Calculated properties

We ran r2SCAN on triclinic NbWO5(OH) (space group P1) and found that its density is 5.49 g/cm³, its energy above competing phases is 23 meV/atom and its cohesive energy is 6.06 eV/atom.

When HoTaO4 (space group P2/c) is calculated with r2SCAN, the electronic permittivity is 4.33, the lowest optical vibration at Γ is 109 cm⁻¹, the highest vibration at Γ, with the longitudinal shift is 833 cm⁻¹ and the mean frequency of the polar vibrations is 224 cm⁻¹.

We ran r2SCAN+rVV10 on K2GeAs2 (space group Ibam) and found that its cooling rate of a hot electron by polar phonons is 2.006 eV/ps, its time between a hot electron's emissions of polar phonons is 6.7 fs, its mass of a hot electron is 1.611 mₑ, its cooling rate of a hot hole by polar phonons is 1.875 eV/ps, its time between a hot hole's emissions of polar phonons is 6.9 fs and its mass of a hot hole is 1.362 mₑ.

When monoclinic Cs2BeSiS4 (space group C2) is calculated with r2SCAN, the electronic permittivity by r2SCAN is 3.48.

We ran DD-r2SCANH with spin-orbit coupling on CsBr3 (space group R-3m) and found that its theoretical band gap is 4.2 eV.

We ran r2SCAN on tetragonal BaTaN2 (space group P4/nmm) and found that its net moment is 0.1 μB/atom.

When tetragonal BaAgO2 (space group P42/mmc) is calculated with r2SCAN, the density is 6.58 g/cm³, the cohesive energy is 4.22 eV/atom and the states at Fermi level is 0.096 per eV per atom.

When orthorhombic Cs2TeS2 (space group Cmc21) is calculated with r2SCAN+rVV10, the net moment is 0.0 μB/atom.

We ran HSE06 on rhombohedral KLuS2 (space group R-3m) and found that its volume is 25 Å³/atom. When KLuS2 (R-3m) is measured, the volume is 24.61 Å³/atom (301 K, diffraction).

We ran r2SCAN on tetragonal KAlSn (space group P4/nmm) and found that its volume is 30 Å³/atom.

We ran r2SCAN on BaRu2Ge2 (space group Fddd) and found that its share of sunlight that a flat surface absorbs is 53 %, its plasmonic quality −ε1/ε2 at 633 nm is 0.00, its reflectance at 633 nm is 44 %, its transmittance of daylight through a film 10 nm thick is 26 %, its contrast of the reflectance between polarisations at 633 nm is 14 points and its ratio of the second-greatest to the greatest of the three principal plasma energies is 0.87.

When trigonal NaNiSb2 (space group P-3m1) is calculated with phonons alone in r2SCAN, at 300 K, the mean free path of electrons at 300 K in r2SCAN is 12.6 nm.

When rhombohedral CaZrF6 (space group R-3) is calculated with r2SCAN+rVV10, the largest stress-optic coefficient is 19.9 per TPa, the largest acousto-optic figure of merit for longitudinal sound is 22.67 10⁻¹⁵ s³/kg and the largest Brillouin figure n⁷p²/ρv is 164.4 10⁻⁹ m² s/kg.

We ran LDA on orthorhombic Mg2ZrS4 (space group Cmmm) and found that its theoretical band gap is 1.0 eV.

We ran r2SCAN on hexagonal ScRh3B2 (space group P-62m) (spin polarization neglected) and found that its volume is 13 Å³/atom.

When monoclinic BaGa2As2 (space group P21/c) is calculated with HSE06, the theoretical band gap is 1.7 eV.

When rhombohedral H3BO3 (space group R-3) is calculated with r2SCAN+rVV10, the density is 1.65 g/cm³, the energy above competing phases is 7 meV/atom and the cohesive energy is 4.75 eV/atom. Measurements on H3BO3 (P-1) find a cohesive energy of 3057.5 kJ/mol (298 K, enthalpy of atomisation at 298.15 K). Measurements on H3BO3 (sassolite, P-1) find a density of 1.48 g/cm³ (293 K).

We ran r2SCAN+rVV10 on orthorhombic BaI2 (space group Pmn21) and found that its net moment is 0.0 μB/atom.

We ran r2SCAN on tetragonal CsPd4P3 (space group P4/mmm) and found that its energy of formation is -0.5 eV/atom.

When triclinic Mo2O6·H2O (space group P-1) is calculated with r2SCAN+rVV10, the density is 4.25 g/cm³, the energy above competing phases is 0 meV/atom and the cohesive energy is 5.15 eV/atom.

When cubic ScNi2In (space group Fm-3m) is calculated with anisotropic Eliashberg theory in PBEsol, the superconducting temperature by anisotropic Eliashberg theory is 0.0 K.

We ran r2SCAN on hexagonal HfAuAl (space group P-6m2) and found that its density is 12.27 g/cm³, its energy above competing phases is 27 meV/atom, its cohesive energy is 5.07 eV/atom and its states at Fermi level is 0.24 per eV per atom.

When tetragonal Ba5Au2O8 (space group I4/mmm) is calculated with HSE06, the theoretical band gap is 2.9 eV.

We ran r2SCAN on alpha-AlF3 and found that its static permittivity is 5. Experiment gives it a static permittivity of 6.